Formula; Space group; System; Method; Remark; Result; measured
Ag2 C3 Cu1 N3 Se3; #8; -; r2SCAN meta-GGA; -; "hole effective mass (harmonic mean over directions) 0.596 m_0; largest normal-mode wavenumber at the simulation cell's Brillouin-zone center 2202 cm^-1"; -
tetradymite-type Sb2SeTe2; #166; external pressure of 2 GPa; HSE06+D3(BJ); -; volume 27.5 Å³/atom; Sb2SeTe2 (R-3m) at ambient pressure: volume = 30.32 Å³/atom (302 K, diffraction)
ordered Cs0.5Na0.5Br; #166; external pressure of 3 GPa; r2SCAN meta-GGA; -; "unit-cell edge length a 4.297 Å; unit cell dimension c 23.54 Å; ρ_calc 4.179 g/cm^3; mean nearest-neighbor separation 3.049 Å; mean Na-site bond distance (CN = 6) 2.918 Å"; -
Cd4 Sr1; #139; -; PET-MAD-S 1.6 (machine-learned potential); "doubtful: it relaxed to a cell whose proportions differ from the given one's by over 8%; without LO-TO splitting"; highest Γ-point phonon frequency 147 cm^-1; -
rhombohedral potassium metaniobate; -; -; r2SCAN+D3(BJ)-ATM; -; volume 12.9 Å³/atom; KNbO3 (P4mm): volume = 12.98 Å³/atom (diffraction)
FeAl (iron monoaluminide); #74; -; r2SCAN+rVV10; -; "N(E) within ~0.2 eV of E_F 0.545 states/eV per atom; mean carrier speed at the Fermi energy 4.012 10⁵ m/s; degree of spin polarisation around E_F -51.38 %; max. atomic spin moment m_s 2.403 Bohr magnetons"; FeAl (Pm-3m): ordered moment = 0 μB (for Fe)
KRbPdO2; C2/m; -; TPSS; -; calculated direct band gap 1.675 eV; -
Ta2NbB4; Immm; -; r2SCAN meta-GGA; -; volume 10.4 Å³/atom; -
AuAlSe2; I-42d; -; GGA-PBEsol; doubtful: the gap is so narrow that the bands may be inverted; hole effective mass (harmonic mean over directions) 0.103 m_0; -
pyrite-type magnesium dioxide; -; -; HSE06 hybrid DFT; -; calculated direct band gap 6.485 eV; MgO2 (Pa-3): optical gap = 4.41 eV (nanostructure, UV-Vis absorption)
Rb2PI5; I4mm; -; PBEsol+D3(BJ); without LO-TO splitting; highest Γ-point phonon frequency 338 cm^-1; -
CaAl2O4; P21/m; +1.6% biaxial strain in the (001) plane, other dimensions held; SevenNet-0 (machine-learned potential); -; "ΔE vs. the undeformed cell 6.288 meV/atom; half-trace of the in-plane stress tensor (compression negative) 5.712 GPa"; -